cubic PtMoHf<sub>2</sub> (Fm-3m, No. 225) / PBEsol / D(E) averaged from about 0.2 eV below to about 0.2 eV above E<sub>F</sub>: 0.350 states/eV per atom / average electron speed at the Fermi level: 4.505 10⁵ m/s / Hill shear modulus: 90.07 GPa / modulus of elasticity (Hill average): 234.3 GPa / C<sub>11</sub>: 327.5 GPa / C<sub>12</sub>: 130.6 GPa
tetragonal Cd<sub>4</sub>S<sub>3</sub>Se (I4/mmm, No. 139), +1% uniaxial strain parallel to [100] / PBEsol (remark: without LO-TO splitting) / highest-frequency Γ mode without LO–TO splitting: 249 cm⁻¹
YVO4 (P2/c) / PBEsol (remark: doubtful: it relaxed to a cell whose proportions differ from the given one's by over 8%) / E<sub>form</sub>: -3.05 eV per atom
rhombohedral potassium niobium oxide / HSE06 / maximum zone-centre vibrational frequency of the computational cell: 923.3 cm⁻¹
monoclinic KRbCsAt<sub>3</sub> (C2/m, No. 12) / PBEsol / mean atomic volume: 52.4 Å3/atom
rhombohedral NiPt (R-3m, No. 166) / HISS / D(E) averaged from about 0.2 eV below to about 0.2 eV above E<sub>F</sub>: 0.254 states/eV per atom / spin polarization P close to the Fermi level: 1.82 % / maximum site-projected spin moment: 1.193 Bohr magnetons [measured: Ni0.5Pt0.5 (alloy, Fm-3m): ordered moment = 0.28 μB (for Ni, magnetic diffuse neutron scattering)]
trigonal Bi<sub>4</sub>HgCd<sub>3</sub>As<sub>4</sub> (P3m1, No. 156) / PBEsol / C<sub>33</sub>: 58.25 GPa / C<sub>44</sub>: 23.47 GPa / maximum zone-centre vibrational frequency of the computational cell: 154.9 cm⁻¹ / excess enthalpy over a mechanical mixture of P3m1 HgBiAs and P3m1 CdBiAs: 0.966 meV per atom / Poisson's ratio (Voigt–Reuss–Hill average): 0.321 / longitudinal wave speed c<sub>L</sub> in a polycrystal: 2.777 km s⁻¹
triclinic HgAg<sub>2</sub>GeS<sub>2</sub>TeSe (P1, No. 1) / PBEsol / lowest zone-centre optic mode frequency (negative when imaginary): 21.92 cm⁻¹
Cu3NiAl8 (Pm-3m), on the lattice of NiPt3Al8 / r²SCAN / average distance from each atom to its closest neighbor: 2.493 Å / average of the 8 shortest interatomic distances from the Cu site: 2.547 Å
monoclinic Te<sub>3</sub>SeO<sub>8</sub> (C2, No. 5), at 8 GPa / PBEsol / lowest zone-centre optic mode frequency (negative when imaginary): 63.47 cm⁻¹
tetragonal K<sub>3</sub>CsH<sub>4</sub> (I4/mmm, No. 139) / TASK / computed min. direct gap: 5.222 eV
ScGaAl2N4 (Cmmm), +1.5% uniaxial strain along [100] / PBEsol / strain energy E<sub>s</sub>: 2.393 meV per atom / uniaxial stress σ (positive in tension): 5.361 GPa